Simulation summary

HSE06@PBE run on half-Heusler HfPtGe in F-43m, #216 finished: calculated bandgap energy = 1.39 eV
mBJ run on GaAl2P2As in I-4m2, #119 finished: hole conductivity effective mass (directional harmonic mean) = 0.336 m_e
r2SCAN run on ε-HfH2 in I4/mmm, #139 finished: density of states N(E) averaged over approximately E_F ± 0.2 eV = 0.166 states/eV per atom, ⟨v_F⟩ = 5.142 10⁵ m/s, orientationally averaged unscreened plasma frequency = 4.080 eV, intraband plasma energy for polarisation parallel to the basal plane = 4.080 eV, c-axis unscreened plasma energy = 4.082 eV, direction-averaged ρλ = 18.95 10⁻¹⁶ Ω m²
PBEsol run on Ti2AlC MAX phase in P63/mmc, -0.75% biaxial strain in the (0001) plane finished: intrinsic resistivity at 300 K = 11.1 micro-ohm cm; vs measured: unstrained Ti2AlC (P63/mmc): resistivity = 22.7 μΩ cm (ceramic)
PBE run on MgZnTe2 in P-4m2, -4.5% biaxial strain in the (001) plane finished: energy difference ΔE with respect to the unstrained lattice = 21.61 meV/atom, mean in-plane stress (negative in compression) = -2.492 GPa
PBE+D4 run on zinc-blende CdTe finished: volume = 34.6 Å^3/atom; vs measured: volume = 34.01 Å³/atom (diffraction)
r2SCAN run on beta-MoB2, (0001) plane strained biaxially by +1% finished: volume = 9.3 Å^3/atom; vs measured: unstrained MoB2 (P6/mmm): volume = 8.36 Å³/atom (diffraction)
PBE run on B1 KCl finished: Poisson's ratio (Hill) = 0.263, longitudinal wave velocity of the polycrystalline aggregate = 3.889 km/s, isotropic aggregate V_S = 2.206 km/s, Debye temperature derived from elastic moduli = 229.2 K; vs measured: Poisson's ratio = 0.278 (NaCl structure, polycrystal, 298 K, Voigt-Reuss-Hill average of single-crystal constants, from single-crystal elastic constants), longitudinal speed of sound = 3.92 km/s (298 K), transverse speed of sound = 2.19 km/s (300 K, isotropic average from single-crystal constants), Debye temperature = 230 K (sylvite)
GFN1-xTB (tight binding) run on B3PN2 in Imm2, #44 finished: bulk elastic modulus = 272 GPa
PBE+SOC run on D022-TiGa3 in I4/mmm, #139 finished: calculated bandgap energy = 0.00 eV; vs measured: band gap = 0 eV (tetragonal, a metal, no gap)
PET-OMAD-S (machine-learned potential) run on C40 TaSi2 finished: shear modulus (VRH average) = 127.2 GPa, Young's modulus (Voigt–Reuss–Hill average) = 308.6 GPa, C11 = 338.8 GPa, C12 = 71.16 GPa, C13 = 102.7 GPa, C33 = 391.1 GPa; vs measured: shear modulus = 151 GPa (295 K, resonant ultrasound spectroscopy), Young's modulus = 359 GPa (295 K, resonant ultrasound spectroscopy), C11 = 375.3 GPa (resonant ultrasound spectroscopy), C12 = 78.4 GPa (resonant ultrasound spectroscopy), C13 = 90.1 GPa (resonant ultrasound spectroscopy), C33 = 467.7 GPa (resonant ultrasound spectroscopy)
r2SCAN run on CaCP2 in R-3m, #166 finished: volume = 27.0 Å^3/atom
PBE run on Li2PdO2 in Immm, #71, uniaxial [010] strain of -0.75% finished: volume = 10.8 Å^3/atom; vs measured: unstrained Li2PdO2 (Immm): volume = 10.41 Å³/atom (diffraction)
LDA run on ordered YSc0.5In0.5N2 in R-3m, #166 finished: m_e* = 0.39 m_e
PBEsol run on Rb3VO8 in I-42m, #121 finished: ΔE_f = -1.39 eV atom⁻¹
PBEsol run on Sr2PBr in R-3m, #166 finished: Debye temperature derived from elastic moduli = 242.5 K
Stillinger-Weber (force field) run on β-HgS in F-43m finished: volume = 25.1 Å^3/atom; vs measured: volume = 25.05 Å³/atom (diffraction)
PBE run on B2 RuAl in Pm-3m (remark: doubtful) finished: ⟨v_F⟩ = 5.376 10⁵ m/s
LDA run on PbS2 in P4_2/mnm, #136 finished: calculated bandgap energy = 0.00 eV
WC run on InTe in Fm-3m finished: volume = 29.7 Å^3/atom; vs measured: volume = 29.22 Å³/atom (diffraction)
PET-OMAD-S (machine-learned potential) run on α-Mg3Bi2 in P-3m1, #164 finished: shear modulus (VRH average) = 16.32 GPa, Young's modulus (Voigt–Reuss–Hill average) = 42.95 GPa, C11 = 63.65 GPa, C12 = 33.36 GPa, C13 = 23.52 GPa, C33 = 62.35 GPa; vs measured: shear modulus = 13.4 GPa (resonant ultrasound spectroscopy), Young's modulus = 36 GPa (by resonant ultrasound spectroscopy)
PBEsol run on CuAu-ordered Ga0.5Al0.5N, (001) plane strained biaxially by +0.8% finished: m_e* = 0.25 m_e
PBEsol on HSE06 bands with spin–orbit coupling run on CO2-V finished: spherically averaged electron mobility μ_n (300 K) = 227.8 cm²/Vs, electron mobility (⊥ c, 300 K) = 148.0 cm²/Vs, electron mobility (∥ c, 300 K) = 387.2 cm²/Vs
PBEsol run on Mg3In2 in R-3m, #166 finished: density of states N(E) averaged over approximately E_F ± 0.2 eV = 0.471 states/eV per atom, C11 = 55.29 GPa, C12 = 35.69 GPa, C13 = 28.28 GPa, C33 = 72.06 GPa, C44 = 5.21 GPa